1. cubic MoTc2Ge (Fm-3m): r2SCAN K_0 274 GPa
2. orthorhombic SrB2S4 (Cccm): r2SCAN K_0 48 GPa
3. monoclinic Ba3O(TeO3)2 (P2/c): r2SCAN K_0 44 GPa
4. tetragonal Ba2La8Al2O2N3 (P4/mmm): r2SCAN K_0 70 GPa
5. monoclinic Ta (tantalum) (P2/m): r2SCAN K_0 200 GPa; vs measured: Ta (bcc, Im-3m): bulk modulus 192 GPa (Vinet fit, Ar pressure medium, high-pressure XRD)
6. tetragonal Ta2WTe (P4/nmm): r2SCAN+rVV10 K_0 95 GPa
7. orthorhombic BaCaGeO4 (Pnma): r2SCAN K_0 87 GPa
8. rhombohedral YBO3 (yttrium borate) (R-3c): PBEsol K_0 146 GPa; vs measured: YBO3 (monoclinic pseudo-vaterite, C2/c): bulk modulus 164 GPa (high-pressure powder XRD)
9. tetragonal Na2Zn7Sn2As8 (P4_2/nmc): r2SCAN+rVV10 K_0 59 GPa
10. K3Mo2O8 (C2/c): r2SCAN+U K_0 27 GPa
11. trigonal TiSi2N4 (P-3m1): r2SCAN+rVV10 K_0 129 GPa
12. monoclinic Pb2BeSi2O7 (C2/c): r2SCAN K_0 92 GPa
13. L10 PdZn: r2SCAN+rVV10 K_0 170 GPa
14. YBiOS2 (P4/nmm): r2SCAN K_0 66 GPa
15. orthorhombic BaNbO3 (Cmcm): r2SCAN+rVV10 K_0 152 GPa
16. triclinic LiCd2Al5Te10 (P1): r2SCAN+rVV10 K_0 32 GPa
17. monoclinic SnPO4 (C2): r2SCAN K_0 33 GPa
18. monoclinic CoPt (C2/m): r2SCAN K_0 229 GPa
19. trigonal Y18FeMo5O36 (P-3): r2SCAN+U K_0 159 GPa
20. monoclinic InGa5Se4S2 (Cm): r2SCAN+rVV10 K_0 28 GPa
21. Ni3O2(BO3) (Pbam): r2SCAN+U K_0 192 GPa
22. NiFe2AsTe2 (Pm): r2SCAN K_0 21 GPa
23. Be2GeSiAs4 (P2221): r2SCAN+rVV10 K_0 82 GPa
24. ThCr2Si2-type LaCo2P2 (I4/mmm): r2SCAN K_0 123 GPa
25. monoclinic Ba2Zn(BO3)2 (C2/m): r2SCAN K_0 85 GPa
26. Hf9N8Te8 (Pm): r2SCAN K_0 67 GPa
27. hexagonal Ba3InN3 (P6_3/m): r2SCAN K_0 52 GPa
28. monoclinic BaLa5Hf12N18 (C2/m): r2SCAN K_0 197 GPa
29. tetragonal Zr2CuSi2PSe (P4/nmm): r2SCAN K_0 88 GPa
30. tetragonal MgFe2Ir2 (P4/nmm): r2SCAN K_0 124 GPa
31. Sr4Bi6Se13 (P21/m): r2SCAN+rVV10 K_0 48 GPa
32. rhombohedral CsLa7Al4Si4As2Te2 (R-3m): r2SCAN+rVV10 K_0 64 GPa